Simulation summary

formula, space group, case, functional, remark, result, experimental value
tetragonal Ge₃Si₂C, "I4̄m2, tetragonal", -, N12-SX, doubtful, calculated minimum direct band gap 0.329 eV, -
LiCuAl2S4, I-4, -, HSE06, -, calculated minimum direct band gap 3.624 eV, -
rhombohedral TiSnPtS₆, "R3, rhombohedral", at 8 GPa, HSE06+D3(BJ), -, calculated minimum direct band gap 0.884 eV, -
CaC2N2Se2, C2/c, +3.6% uniaxial strain along [010], HSE06, -, calculated minimum direct band gap 4.157 eV, -
orthorhombic Na₂GaI₃, "Immm, orthorhombic", -, HSE06, -, calculated minimum direct band gap 3.304 eV, -
orthorhombic InAl₄As₃Bi₂, "Imm2, orthorhombic", on the lattice of InAl4As3Sb2, HSE06, -, calculated minimum direct band gap 0.954 eV, -
tetragonal K₂Ba₂BiSb, "P4̄m2, tetragonal", -1.5% biaxial strain in the (100) plane, r2SCAN, -, calculated minimum direct band gap 1.333 eV, -
tetragonal ordered MgS₀.₅Se₀.₅, "P4̄m2, tetragonal", +1.2% uniaxial strain along [001], vdW-DF2, -, calculated minimum direct band gap 2.705 eV, -
tetragonal ordered In₀.₅Al₀.₅P₀.₂₅Sb₀.₇₅, "P4̄m2, tetragonal", -, PBEsol0, -, calculated minimum direct band gap 1.688 eV, -
trigonal MgZn₂F₆, "P3̄1m, trigonal", -, r2SCAN+D4, -, calculated minimum direct band gap 5.673 eV, -
monoclinic HgBi₂F₈, "C2/m, monoclinic", -, HSE06, -, calculated minimum direct band gap 4.965 eV, -
Al5AsSb4, R3m, at 3 GPa, r2SCAN, -, calculated minimum direct band gap 0.955 eV, -
cubic LiAg₃HfSe₄, "P4̄3m, cubic", -, HSE06, -, calculated minimum direct band gap 2.629 eV; direction-averaged hole mass mh (harmonic mean) 0.620 m0, -
monoclinic MgZnCd₅Te₇, "Cm, monoclinic", -, HSE06, -, calculated minimum direct band gap 1.764 eV, -
2H-WSe₂, -, at 1 GPa, r2SCAN+D3(BJ), -, calculated minimum direct band gap 1.629 eV, "WSe2 (P63/mmc) at ambient pressure: smallest direct gap 1.69 eV (0 K, reflectance of the A exciton)"
hexagonal Li₁₀N₃Br, "P6̄m2, hexagonal", "+2% biaxial strain in the (0001) plane, other dimensions held", HSE06, -, calculated minimum direct band gap 2.810 eV; E_strain 3.393 meV per atom; mean in-plane stress (negative in compression) 2.357 GPa, -
tetragonal K₂TiBr₄Cl₂, "I4/mmm, tetragonal", -, HSE06, -, calculated minimum direct band gap 2.557 eV, -
8H-SiC, "P6₃mc, hexagonal", -, LDA, -, calculated minimum direct band gap 2.820 eV, "SiC (cubic, F-43m): smallest direct gap 6.0 eV (300 K)"
trigonal Cs₂PbF₆, "P3̄m1, trigonal", at 3 GPa, HSE06, -, calculated minimum direct band gap 5.936 eV, -
tetragonal BeCu₂SnTe₄, "I4̄, tetragonal", -, HSE06, -, calculated minimum direct band gap 0.966 eV, -
CsAuCdTe2, Cmme, -, sX-LDA, -, calculated minimum direct band gap 2.433 eV, -
Cs2GeClBr5, I4mm, -, DD-r2SCANH, -, calculated minimum direct band gap 3.718 eV, -
monoclinic Mg₄ZnCdS₆, "C2/m, monoclinic", -, r2SCAN, -, calculated minimum direct band gap 2.202 eV, -
monoclinic AlSiTe₃, "C2/m, monoclinic", +1.5% biaxial strain in the (001) plane, GW (G0W0 from HSE06), -, calculated minimum direct band gap 2.036 eV, -
trigonal BeZn₇S₅Se₃, "P3m1, trigonal", -, DSH, -, calculated minimum direct band gap 3.369 eV, -
GaAl2N2P, Cm, +2.4% biaxial strain in the (100) plane, WC, -, calculated minimum direct band gap 0.369 eV, -
CH3Cl, Cmc21, at 3 GPa, optB88-vdW, -, calculated minimum direct band gap 5.572 eV, -
BaCd3S4, P4/mmm, at 2 GPa, HSE06, -, calculated minimum direct band gap 1.354 eV, -
β-KrF₂, -, at 2 GPa, DD-PBE0, -, calculated minimum direct band gap 7.069 eV, -
orthorhombic FeS₂, -, at 4 GPa, mBEEF, -, calculated minimum direct band gap 2.118 eV, -
trigonal GaAlBP₃, "P3m1, trigonal", at 8 GPa, HSE06, -, calculated minimum direct band gap 2.187 eV, -
trigonal HfMo₂O₈, "P3̄m1, trigonal", -2.4% biaxial strain in the (0001) plane, vdW-DF, -, calculated minimum direct band gap 3.153 eV, -